{"formula": "orthorhombic BaAl2S4", "sg": "Ama2", "xc": "r2SCAN", "wavenumber of the lowest-lying optical phonon at the Brillouin zone centre (negative if imaginary) [cm⁻¹]": -50.64, "mean electronic dielectric constant ε∞": 4.139, "mean long-wavelength refractive index": 2.034}
{"formula": "rhombohedral KLi4NBr2", "sg": "R-3m", "xc": "PBEsol", "wavenumber of the lowest-lying optical phonon at the Brillouin zone centre (negative if imaginary) [cm⁻¹]": 68.03}
{"formula": "triclinic CuAg3Ge2S4Te2", "sg": "P1", "xc": "MACE-MPA-0 (machine-learned potential)", "mean atomic volume [A^3/atom]": 24.8}
{"formula": "rhombohedral La2PtS", "sg": "R-3m", "case": "using the La2PtSe cell parameters", "xc": "HSE06", "wavenumber of the lowest-lying optical phonon at the Brillouin zone centre (negative if imaginary) [cm⁻¹]": 56.63}
{"formula": "tetragonal RbKCaO2", "sg": "I4mm", "xc": "r2SCAN", "E_f [eV atom⁻¹]": -1.41}
{"formula": "tetragonal CuInSe2", "sg": "I-42m", "xc": "PBEsol", "electron band mass [mₑ]": 0.22, "experiment": "CuInSe2 (I-42d): electron mass 0.09 m_e (approximate)"}
{"formula": "tetragonal MoCuZn", "sg": "P4mm", "xc": "PBEsol", "elastic stiffness constant C33 [GPa]": 208.1, "elastic stiffness constant C44 [GPa]": 100.8, "Drude plasma energy ħω_p averaged over directions [eV]": 6.098, "ωp (basal plane) [eV]": 6.809, "c-axis unscreened plasma energy [eV]": 4.336, "orientation-averaged ρλ product [10⁻¹⁶ Ω m²]": 9.092}
{"formula": "orthorhombic Pb4ZnS4Te", "sg": "Imm2", "xc": "r2SCAN", "electron band mass [mₑ]": 0.82}
{"formula": "D022 VPt3", "case": "+3% (100) biaxial strain", "xc": "LDA", "total magnetic moment per atom [μB/atom]": 0.10, "experiment": "unstrained VPt3 (I4/mmm): saturation moment per atom 0.025 μB (4.2 K, high-field magnetization to 150 kOe)"}
{"formula": "cubic ReMo2Mn", "sg": "F-43m", "xc": "MACE-MPA-0 (machine-learned potential)", "remark": "not the ground state", "E_f [eV atom⁻¹]": 0.07}
{"formula": "tetragonal SnO2", "sg": "I-4", "xc": "MACE-MPA-0+D3(BJ) (machine-learned potential)", "E_f [eV atom⁻¹]": -1.48, "experiment": "SnO2 (rutile, P42/mnm): formation enthalpy -138.8 kcal/mol"}
{"formula": "BaAlAuGa2", "sg": "Imm2", "xc": "PET-OMat-S (machine-learned potential)", "bulk modulus [GPa]": 52}
{"formula": "orthorhombic ordered SrSe0.25Te0.75", "sg": "Cmmm", "case": "using the Ba4SeTe3 cell parameters", "xc": "HSE06", "calculated minimum vertical band gap [eV]": 2.821}
{"formula": "CaCu2Sn", "sg": "P4/mmm", "case": "on the lattice of CaPd2Sn", "xc": "r2SCAN", "DOS within ~0.2 eV of EF [states/eV per atom]": 0.423, "mean carrier speed at the Fermi energy [10⁵ m/s]": 7.796, "Drude plasma energy ħω_p averaged over directions [eV]": 7.362, "ωp (basal plane) [eV]": 6.282, "c-axis unscreened plasma energy [eV]": 9.148, "orientation-averaged ρλ product [10⁻¹⁶ Ω m²]": 9.034}
{"formula": "orthorhombic CrPtPdCu", "sg": "F222", "xc": "PET-OMat-S (machine-learned potential)", "mean atomic volume [A^3/atom]": 14.1}
{"formula": "trigonal La2Ag2SiZn", "sg": "P3m1", "case": "using the La2Ag2SiSn cell parameters", "xc": "BEEF-vdW", "DOS within ~0.2 eV of EF [states/eV per atom]": 1.052}
{"formula": "orthorhombic LaSnSiSb", "sg": "Pmmm", "xc": "r2SCAN", "remark": "doubtful: the cell and its end members may not have kept one structure", "mixing energy relative to LaSn2Sb and LaSi2Sb in the P4/mmm structure [meV/atom]": 16.21}
{"formula": "cubic LaYCuZn", "sg": "F-43m", "xc": "SOGGA", "DOS within ~0.2 eV of EF [states/eV per atom]": 0.995, "mean carrier speed at the Fermi energy [10⁵ m/s]": 3.169, "Voigt–Reuss–Hill shear modulus [GPa]": 27.86, "Hill-averaged Young's modulus [GPa]": 72.69, "elastic stiffness constant C11 [GPa]": 88.73, "elastic stiffness constant C12 [GPa]": 48.62}
{"formula": "rhombohedral AgAl4", "sg": "R-3m", "case": "+2% uniaxial deformation along [11-20], cell otherwise fixed", "xc": "r2SCAN", "average nearest-neighbour interatomic distance [angstrom]": 2.805, "minimum first-shell coordination distance d_min of Ag [angstrom]": 2.810, "maximum first-shell bond length around silver [angstrom]": 2.931}
{"formula": "NiZnAl", "sg": "Imma", "xc": "SOGGA", "remark": "doubtful: it includes the strain energy of another functional's geometry", "E_f [eV atom⁻¹]": -0.29}
{"formula": "tetragonal YSc2InP", "sg": "P4/mmm", "xc": "PBEsol", "DOS within ~0.4 eV of EF [states/eV per atom]": 0.494, "max. Γ phonon freq. (computed cell) [cm⁻¹]": 494.3}
{"formula": "orthorhombic Nb2Co3Rh3", "sg": "Fmmm", "xc": "r2SCAN", "mean separation ⟨d⟩ between cobalt and its 12 closest neighbors [angstrom]": 2.651}
{"formula": "orthorhombic Ba2SrO3", "sg": "Cmcm", "xc": "HSE06", "remark": "doubtful: it includes the strain energy of another functional's geometry", "mixing energy relative to BaO and SrO in the P63/mmc structure [meV/atom]": 15.28}
{"formula": "Nb2ZnC", "sg": "P63/mmc", "xc": "HSE06", "E_f [eV atom⁻¹]": -0.50}
{"formula": "NaMgSb", "sg": "F-43m", "xc": "BEEF-vdW", "wavenumber of the lowest-lying optical phonon at the Brillouin zone centre (negative if imaginary) [cm⁻¹]": 161.1}
{"formula": "monoclinic PtSiS3", "sg": "C2/m", "xc": "rVV10", "wavenumber of the lowest-lying optical phonon at the Brillouin zone centre (negative if imaginary) [cm⁻¹]": 44.75}
{"formula": "rhombohedral ordered Cd0.4Zn0.6S0.2Se0.8", "sg": "R3m", "case": "biaxially strained by -4.5% in the (11-20) plane, cell otherwise fixed", "xc": "PBEsol", "strain energy Es [meV/atom]": 46.81, "half-trace of the in-plane stress tensor (compression negative) [GPa]": -7.574}
{"formula": "In5As2Sb3", "sg": "R-3m", "xc": "PBEsol", "calculated energy gap [eV]": 0.00, "experiment": "InAs0.4Sb0.6 (alloy, F-43m): optical gap 0.1 eV (298 K, approximate composition of gap minimum; may be raised by Moss-Burstein shift, optical absorption)"}
{"formula": "Cu2CdSnSe3Te", "sg": "Cm", "xc": "BEEF-vdW", "wavenumber of the lowest-lying optical phonon at the Brillouin zone centre (negative if imaginary) [cm⁻¹]": 43.65}
{"formula": "trigonal Co2NiSi6", "sg": "P-3m1", "xc": "PBEsol+DMFT", "largest screened d-shell local moment in the paramagnetic phase [μB]": 0.037, "largest unscreened (instantaneous) d-shell local moment [μB]": 1.268, "quasiparticle mass enhancement 1/Z": 1.081}
{"formula": "rhombohedral ordered Cd0.5Zn0.5SnO3", "sg": "R3", "xc": "r²SCAN+rVV10", "E_f [eV atom⁻¹]": -1.74}
{"formula": "3C-AlN", "case": "-1.5% uniaxial deformation along [111], cell otherwise fixed", "xc": "PBEsol", "calculated energy gap [eV]": 3.09, "experiment": "unstrained AlN (zincblende, F-43m): band gap 5.4 eV (0 K)"}